First-principles data

| compound | symmetry | case | theory | phonon resistivity ρ_ph perpendicular to c at T = 300 K [micro-ohm cm] | ρ_ph(300 K) along c [micro-ohm cm] | dimensionless electron–phonon coupling λ_el-ph | electron mean free path at 300 K [nm] | observed |
|---|---|---|---|---|---|---|---|---|
| hcp Y | P63/mmc | at 4.5 GPa | r²SCAN | 100.8 | 41.65 | 0.985 | 1.628 | Y (P63/mmc) at ambient pressure: resistivity 72.5 μΩ cm (single crystal, in the basal plane, 298 K); Y (α, P63/mmc) at ambient pressure: electron–phonon coupling constant 0.3; Y (α, hcp, P63/mmc) at ambient pressure: resistivity 35 μΩ cm (along c, 298 K) |
| rock salt yttrium arsenide | Fm-3m, cubic | -4.5% biaxial strain in the (001) plane, other dimensions held | PBEsol | 13.88 | 18.12 | 0.113 | 31.55 | - |
| hexagonal BaAlSi | P-6m2, hexagonal | - | PBEsol | 56.10 | 209.6 | 0.785 | 2.964 | - |
| Ti2InC | P63/mmc | - | r²SCAN | 8.711 | 42.67 | 0.136 | 18.41 | resistivity 20 μΩ cm (300 K), resistivity 20 μΩ cm (polycrystal, 295 K) |
| AlB2-type zirconium diboride | - | - | PBEsol | 4.442 | 5.588 | 0.113 | 51.19 | resistivity 10 μΩ cm (AlB2-type hexagonal, ceramic, 300 K, four-probe ac resistivity) |
| D022-TiGa3 | - | - | r²SCAN | 11.60 | 12.84 | 0.232 | 12.62 | - |
| hexagonal ReB2 | P63/mmc | at 16 GPa | r²SCAN | 10.63 | 2.466 | 0.218 | 20.38 | - |
| trigonal Ga3Ni2 | P-3m1, trigonal | - | PBEsol | 6.405 | 9.241 | 0.177 | 19.38 | - |